First-principles data

- GaAlAsSb (R3m, #160): GGA-PBE B$_0$ 52 GPa
- In$_8$P$_5$As$_3$ (Pm, #6): PBE+D3(BJ) (remark: doubtful: the gap is so narrow that the bands may be inverted) CBM effective mass 0.02 mₑ
- Mn2PtPd5 (P4/mmm): PET-OMat-S (machine-learned potential) atomic volume 15.1 Å³ per atom
- Al$_4$PN$_3$ (Cm, #8): GGA-PBEsol atomic volume 12.6 Å³ per atom
- B1 strontium oxide: r²SCAN CBM effective mass 0.52 mₑ [lab value: electron mass 0.77 m_e (polaron, Hall mobility)]
- SnSi11 (Pmm2): GGA-PBE atomic volume 21.6 Å³ per atom
- InGa$_5$N$_6$ (Cm, #8), +3% [001] uniaxial strain, lateral dimensions fixed: GLLB-SC CBM effective mass 0.14 mₑ
- selenium (Pmma, #51): LDA atomic volume 21.4 Å³ per atom [lab value: Se (P21/c): volume 28.47 Å³/atom (173 K, diffraction)]
- Mg$_2$AsF (R3m, #160): LDA hole effective mass m$_h$* harmonically averaged over directions 0.274 mₑ
- Nb$_6$CN$_5$ (P2/m, #10): r²SCAN atomic volume 10.8 Å³ per atom
- Cs$_2$AuSbCl$_6$ (P4/mmm, #123), 1 GPa: GGA-PBEsol (remark: doubtful) DOS(E$_F$) 0.170 states/eV per atom
- TaVMoC3 (P3m1): MACE-MPA-0 (machine-learned potential) atomic volume 10.3 Å³ per atom
- zinc blende ZnS, +1% [110] uniaxial strain, lateral dimensions fixed: Stillinger-Weber (force field) E$_{strained}$ − E$_{unstrained}$ 0.631 meV/atom, uniaxial normal stress (compression negative) 1.008 GPa
- RuCu (P4/mmm, #123): MACE-MPA-0 (machine-learned potential) lowest zone-centre optic mode frequency (negative when imaginary) 149.6 cm-1
- zirconium germanate (Cmmm, #65), uniaxially strained by +3% along [100]: rigid-ion Morse (force field) E$_{strained}$ − E$_{unstrained}$ 10.37 meV/atom, uniaxial normal stress (compression negative) 9.850 GPa
- Fe$_4$CSi$_3$ (R3, #146): LDA formation enthalpy -0.33 eV atom⁻¹
- β-yttrium disilicate (C2/m, #12), uniaxially strained by +1.5% along [010]: GGA-PBE atomic volume 13.4 Å³ per atom [lab value: unstrained Y2Si2O7 (C2/m): volume 12.92 Å³/atom (280 K, diffraction)]
- MgCd2Se3 (P21), -0.5% uniaxial strain along [010]: r²SCAN atomic volume 27.9 Å³ per atom
- MgCdZnSe3 (P3m1): GGA-PBEsol (remark: doubtful) average high-frequency dielectric constant 6.654, n$_∞$ (orientational average) 2.580
- NbW (Cmmm, #65), +1.5% [010] uniaxial strain, lateral dimensions fixed: GGA-PBEsol density of electronic states g(E) within roughly 0.2 eV on either side of the Fermi level 0.634 states/eV per atom, average Fermi velocity 7.427 10⁵ m/s, E$_{strained}$ − E$_{unstrained}$ 3.505 meV/atom, uniaxial normal stress (compression negative) 4.858 GPa
- Zr$_5$TiN$_6$ (C2/m, #12), uniaxially strained by +3% along [001]: PET-OMat-S (machine-learned potential) atomic volume 11.9 Å³ per atom
- BaCaHf$_2$O$_6$ (Fm$\bar{3}$m, #225): GGA-PBEsol Poisson's ratio ν$_H$ in the Hill approximation 0.250, aggregate compressional wave velocity V$_P$ 6.495 km s⁻¹, v$_t$ (polycrystal) 3.749 km s⁻¹, Debye temperature derived from elastic moduli 515.4 K
- MnCoNi$_6$ (Pmm2, #25): PET-OMat-S (machine-learned potential) (remark: without LO-TO splitting) maximum zone-center phonon frequency (no LO-TO splitting) 288 cm-1
- AgHgO (P4/mmm): revPBE atomic volume 19.6 Å³ per atom